[PBEsol] rock-salt lanthanum monosulfide: volume = 24.5 Å³/atom [experimental value: volume 24.24 Å³/atom (diffraction)]
[optB88-vdW] Al₃B₅N₈ [#44], at 1.5 GPa: volume = 8.9 Å³/atom
[PET-MAD-S 1.6 (machine-learned potential)] α-cesium lead iodide: volume = 51.1 Å³/atom [experimental value: CsPbI3 (Pnma): volume 47.46 Å³/atom (295 K, diffraction)]
[PBE+D3(BJ)] BiIn₂SbTe₆ [#160], -2% biaxial strain in the (001) plane: volume = 31.0 Å³/atom
[GFN1-xTB (tight binding)] Ga₅AlN₆ [#156], +2.4% biaxial strain in the (0001) plane: volume = 13.3 Å³/atom
[LDA] ordered AlSe₀.₅S₀.₅ [#160], at 1.5 GPa: volume = 21.4 Å³/atom
[SevenNet-l3i5 (machine-learned potential)] Sc2MgO4 [R3m]: volume = 12.5 Å³/atom
[BLYP] NiPbC [#216]: volume = 17.4 Å³/atom
[vdW-DF] TiMoSe₄ [#187], at 6 GPa: volume = 21.1 Å³/atom
[PET-OMat-S (machine-learned potential)] Li₂La₂PbSi₂ [#36]: volume = 23.4 Å³/atom
[PET-MAD-S 1.6 (machine-learned potential)] Zn₂Ge [#227]: volume = 16.3 Å³/atom
[PBEsol] TlBi [#221]: volume = 29.3 Å³/atom
[PBE] Zn₃InPAs₂ [#187]: volume = 21.6 Å³/atom
[PET-OMAD-S (machine-learned potential)] Ti7TaSiC3 [Cm]: volume = 14.4 Å³/atom
[EAM (force field)] AlCu [#166]: volume = 13.0 Å³/atom [experimental value: AlCu (C2/m): volume 14.03 Å³/atom (diffraction)]
[GFN1-xTB (tight binding)] wurtzite GaN [P63mc], +1.2% biaxial strain in the (11-20) plane: volume = 13.2 Å³/atom [experimental value: unstrained GaN (P63mc): volume 11.52 Å³/atom (diffraction)]
[rev-vdW-DF2] MoTiSe₃Te [#11]: volume = 22.1 Å³/atom
[PET-OMAD-S (machine-learned potential)] TiCu [#38], -3% uniaxial strain along [100]: volume = 13.7 Å³/atom [experimental value: unstrained TiCu (P4/mmm): volume 14.08 Å³/atom (diffraction)]
[LDA] face-centered cubic silver: volume = 16.0 Å³/atom [experimental value: volume 17.05 Å³/atom (293 K, diffraction)]
[SevenNet-l3i5 (machine-learned potential)] CaTi₂GeO₆ [#225]: volume = 11.7 Å³/atom
[PET-OMat-S+D3(BJ) (machine-learned potential)] ordered GaSe₀.₅S₀.₅ [#8]: volume = 23.0 Å³/atom
[PBE] wurtzite mercury telluride [#186]: volume = 36.8 Å³/atom [experimental value: HgTe (F-43m): volume 33.50 Å³/atom (diffraction)]
[PBE] AgCu₅I₆ [#6], +0.75% uniaxial strain along [010]: volume = 29.4 Å³/atom
[r²SCAN] LaAgAl3 [I4mm]: volume = 21.1 Å³/atom